Within PET-OMat-S (machine-learned potential), ordered PbS$_{0.25}$Se$_{0.5}$Te$_{0.25}$ (Pmmm) is found to have a Voigt–Reuss–Hill shear modulus of 21.60 GPa, a Hill-averaged Young's modulus of 55.76 GPa, a Poisson's ratio (Voigt–Reuss–Hill average) of 0.291, a longitudinal wave velocity of the polycrystalline aggregate of 3.070 km s⁻¹, a transverse sound velocity v$_{t}$ of the polycrystalline aggregate of 1.667 km s⁻¹ and a Θ$_{D}$ (elastic) of 177.0 K.
PtPdSi (P$\bar{6}$2m) was studied in SevenNet-l3i5 (machine-learned potential), where its Voigt–Reuss–Hill shear modulus equals 27.94 GPa, its Hill-averaged Young's modulus equals 79.84 GPa, its C11 equals 235.3 GPa, its C12 equals 198.4 GPa, its C13 equals 162.2 GPa and its C33 equals 199.2 GPa.
Within r²SCAN, ordered Sc$_{0.75}$In$_{0.25}$N (Cmmm) is found to have a configurational energy relative to the ordered C2/m structure containing 46% unlike pairs of -4.479 meV/atom.
Within optB88-vdW, Hf$_{2}$Au (I4/mmm) is found to have a mean atomic volume of 20.4 A^3/atom. In experiments on Hf2Au (I4/mmm), the volume is 20.19 Å³/atom (diffraction).
Within AM05, ordered HgS$_{0.2}$Te$_{0.8}$ (I4/mmm) (fixed Pb$_{5}$STe$_{4}$ cell) is found to have a density of states N(E) averaged over approximately E$_{F}$ ± 0.2 eV of 0.644 states/eV per atom.
Hf3Zr2Si4N (R3m) was studied in GGA-PBE, where its theoretical bandgap energy equals 0.00 eV.
Ni2GeSi (Pmn21) (+0.75% uniaxial strain along [001]) was studied in GGA-PBEsol, where its density of states N(E) averaged over approximately E$_{F}$ ± 0.2 eV equals 0.299 states/eV per atom, its strain energy equals 0.271 meV/atom and its tension-positive uniaxial stress equals 0.763 GPa.
Mn$_{3}$SeTe$_{2}$ (Imm2) (fixed Zn$_{3}$SeTe$_{2}$ cell) was studied in GGA-PBEsol, where its mean nearest-neighbour (NN) spacing equals 2.507 angstrom and its average distance from the Mn site to its 4 nearest neighbors equals 2.570 angstrom.
Within DFT-LDA, Ta$_{3}$Cu (Pm$\bar{3}$m) is found to have a density of states N(E) averaged over approximately E$_{F}$ ± 0.2 eV of 1.155 states/eV per atom and an average band velocity magnitude at E$_{F}$ of 3.733 10⁵ m/s.
Within r2SCAN+rVV10, ordered Ba$_{0.5}$Sr$_{0.5}$RuO$_{3}$ (P4/mmm) is found to have a magnetic moment of 0.42 μ_B/atom.
Within GGA-PBE, Rb$_{5}$NaSe$_{3}$ (P$\bar{6}$2m) is found to have a mean atomic volume of 42.7 A^3/atom.
antimony trioxide (P$\bar{3}$m1) was studied in HSE06@PBE, where its theoretical min. direct gap equals 1.562 eV. Experiment gives Sb2O3 (Pccn) an optical gap of 3.32 eV (taking the transition as direct, at an unstated temperature, by diffuse reflectance, on a powder).
Nb3Au (Pm-3n) (+1.5% uniaxial strain along [110]) was studied in GGA-PBEsol, where its mean atomic volume equals 17.3 A^3/atom. As measured, unstrained Nb3Au (Pm-3n) has a volume of 17.56 Å³/atom (diffraction).
Si$_{5}$C$_{3}$Ge$_{2}$ (I$\bar{4}$m2) ((001) plane strained biaxially by +1.6%, remaining dimensions unchanged) was studied in SCAN, where its density of states N(E) averaged over approximately E$_{F}$ ± 0.2 eV equals 0.190 states/eV per atom.
Within DFT-LDA, L10 MnGa (P4/mmm) (9 GPa) is found to have a lowest Γ-point phonon frequency excluding acoustic modes (imaginary reported as negative) of 220.0 1/cm.
Within PET-OMat-S (machine-learned potential), HfSi$_{5}$N$_{8}$ (I$\bar{4}$) is found to have a mean atomic volume of 10.7 A^3/atom.
Within PW91, ordered PtGe$_{0.5}$Si$_{0.5}$ (Pmc2$_{1}$) is found to have a density of states N(E) averaged over approximately E$_{F}$ ± 0.2 eV of 0.233 states/eV per atom.
Re$_{3}$Mn$_{3}$Sn$_{2}$ (Pm) was studied in DFT-LDA, where its mean atomic volume equals 14.2 A^3/atom.
ordered In$_{0.25}$Ga$_{0.25}$Al$_{0.5}$N (P$\bar{4}$2m) (under uniaxial strain of +2% in the [100] direction, other dimensions fixed) was studied in PET-OMat-S (machine-learned potential), where its strain energy equals 3.797 meV/atom and its tension-positive uniaxial stress equals 4.912 GPa.
ordered Ga$_{2.5}$Al$_{0.5}$N$_{2}$P (P3m1) was studied in GGA-PBE, where its unit-cell edge length a equals 3.413 angstrom, its unit-cell edge length c equals 17.05 angstrom, its density equals 4.764 g/cm3, its mean nearest-neighbour (NN) spacing equals 2.036 angstrom, its minimum distance from Ga to its nearest neighbors equals 1.975 angstrom and its longest Ga–X distance (X = first-shell neighbor) equals 2.238 angstrom.
cubic double perovskite BYNO ((001)-plane biaxial strain: +0.75%) was studied in HSE06@PBE, where its theoretical bandgap energy equals 4.82 eV. In the lab, unstrained Ba2YNbO6 (Fm-3m) shows a band gap of 3.8 eV (powder, diffuse reflectance).
rhombohedral bismuth ferrite (R3c) (+1% strain applied along the [0001] axis) was studied in PBE+U, where its largest local magnetic moment (spin contribution) equals 4.127 Bohr magnetons. In the lab, BiFeO3 (R3c) shows an ordered moment of 3.9 μB (for Fe, give or take 0.2, including the spin that spreads onto neighbouring oxygen, at 5 K, by inelastic neutron scattering, on a single crystal).
Within PET-MAD-S 1.6 (machine-learned potential), Al2AsSb (P-4m2) is found to have a Voigt–Reuss–Hill shear modulus of 33.32 GPa, a Hill-averaged Young's modulus of 83.91 GPa, a C11 of 107.9 GPa, a C12 of 22.62 GPa, a C13 of 43.08 GPa and a C33 of 89.28 GPa.
Within GGA-PBEsol, FeZn (Pm$\bar{3}$m) is found to have a density of states N(E) averaged over approximately E$_{F}$ ± 0.2 eV of 1.058 states/eV per atom, an average band velocity magnitude at E$_{F}$ of 2.866 10⁵ m/s, a spin polarisation of the electronic states near the Fermi level of -49.47 % and a largest local magnetic moment (spin contribution) of 1.987 Bohr magnetons.